First-principles data

RPBE run on Li2IBr [P4/mmm] finished: cell volume per atom = 26 Å³ per atom
MACE-MPA-0 (machine-learned potential) run on Ga5AsSb4 [I-4m2] finished: cell volume per atom = 29 Å³ per atom
DFT-LDA run on 1T-tin diselenide finished: cell volume per atom = 24 Å³ per atom; vs measured: volume = 25.64 Å³/atom (diffraction)
DFT-LDA run on Cd2SSe [P4/nmm] finished: cell volume per atom = 20 Å³ per atom
SevenNet-0+D3(BJ) (machine-learned potential) run on tungsten disulfide (WS2) [#194] finished: cell volume per atom = 17 Å³ per atom; vs measured: volume = 17.68 Å³/atom (diffraction)
GFN1-xTB (tight binding) run on GaInN2 [#166] finished: cell volume per atom = 13 Å³ per atom
MACE-MPA-0+D3(BJ) (machine-learned potential) run on KGdSeTe [#160], ε_biax = +1.5% in the (0001) plane finished: cell volume per atom = 32 Å³ per atom
GGA-PBEsol run on calcium tellurate (CaTeO4) [#63] finished: cell volume per atom = 15 Å³ per atom; vs measured: CaTeO4 (Pna21): volume = 16.87 Å³/atom (293 K, diffraction)
GGA-PBEsol run on PbGe9 [#44] finished: cell volume per atom = 24 Å³ per atom
GGA-PBEsol run on MgCd4ZnS6 [P3m1], -1.2% biaxial strain in the (10-10) plane finished: cell volume per atom = 23 Å³ per atom
SevenNet-l3i5 (machine-learned potential) run on AgCu2Al2 [#160] finished: cell volume per atom = 15 Å³ per atom
GGA-PBEsol run on CdZnO2 [#160] finished: cell volume per atom = 14 Å³ per atom
GGA-PBEsol run on Rb2AgSb [Cmcm], -0.8% biaxial strain in the (100) plane finished: cell volume per atom = 36 Å³ per atom
GGA-PBE run on A15 Mo3Ga [#223], ε_biax = -1% in the (001) plane finished: cell volume per atom = 15 Å³ per atom; vs measured: unstrained Mo3Ga (Pm-3n): volume = 15.11 Å³/atom (300 K, diffraction)
PET-MAD-S 1.6 (machine-learned potential) run on α-cristobalite-like carbon dioxide finished: cell volume per atom = 7 Å³ per atom; vs measured: CO2 (Pa-3): volume = 14.82 Å³/atom (150 K, diffraction)
PET-MAD-S 1.6 (machine-learned potential) run on In3GaAsSb3 [#25] finished: cell volume per atom = 32 Å³ per atom
PET-OMAD-S (machine-learned potential) run on HgZnSSe [#160] finished: cell volume per atom = 24 Å³ per atom
r²SCAN+D3(BJ) run on YSc2InN4 [#119], ε_biax = -0.75% in the (001) plane finished: cell volume per atom = 12 Å³ per atom
PBE+D3(BJ) run on TeSe11 [C2], -1.2% biaxial strain in the (001) plane finished: cell volume per atom = 25 Å³ per atom
AM05 run on cobalt disulfide (CoS2) [#205] (remark: doubtful) finished: cell volume per atom = 13 Å³ per atom; vs measured: volume = 14.16 Å³/atom (295 K, diffraction)
rigid-ion Morse (force field) run on BaSrZrTiO6 [#216], ε_biax = -2% in the (001) plane finished: cell volume per atom = 13 Å³ per atom
GGA-PBE run on 2H-SiC [P63mc] finished: cell volume per atom = 10 Å³ per atom; vs measured: volume = 10.34 Å³/atom (diffraction)
GGA-PBEsol run on iron chromium sulfide (FeCr2S4) [#227], [110] axis strained uniaxially by -1.2% finished: cell volume per atom = 16 Å³ per atom; vs measured: unstrained FeCr2S4 (Fd-3m): volume = 17.83 Å³/atom (diffraction)
GGA-PBE run on Mo3CrN4 [#187], ε_biax = -1.6% in the (0001) plane finished: cell volume per atom = 9 Å³ per atom
MACE-MPA-0 (machine-learned potential) run on rhombohedral lanthanum gallate finished: cell volume per atom = 12 Å³ per atom; vs measured: volume = 11.91 Å³/atom (diffraction)
PET-OMAD-S (machine-learned potential) run on TlNa2 [P6/mmm] finished: cell volume per atom = 27 Å³ per atom; vs measured: TlNa2 (C2221): volume = 30.14 Å³/atom (diffraction)
MACE-MPA-0 (machine-learned potential) run on YAP (yttrium orthoaluminate) finished: cell volume per atom = 10 Å³ per atom; vs measured: YAlO3 (P63/mmc): volume = 12.34 Å³/atom (diffraction)
GGA-PBEsol run on Au4TiS4 [#121] finished: cell volume per atom = 21 Å³ per atom
MACE-MPA-0 (machine-learned potential) run on sodalite-type magnesium oxide finished: cell volume per atom = 15 Å³ per atom; vs measured: MgO (Fm-3m): volume = 9.33 Å³/atom (diffraction)
PET-OMAD-S+D3(BJ) (machine-learned potential) run on WMoS4 [#187], pressure: 6 GPa finished: cell volume per atom = 15 Å³ per atom
SevenNet-0 (machine-learned potential) run on AgCdVO4 [#62], [001] axis strained uniaxially by -3.6% finished: cell volume per atom = 14 Å³ per atom; vs measured: unstrained AgCdVO4 (Pnma): volume = 13.29 Å³/atom (diffraction)
SCAN run on cubic barium stannate finished: cell volume per atom = 14 Å³ per atom; vs measured: volume = 13.87 Å³/atom (diffraction)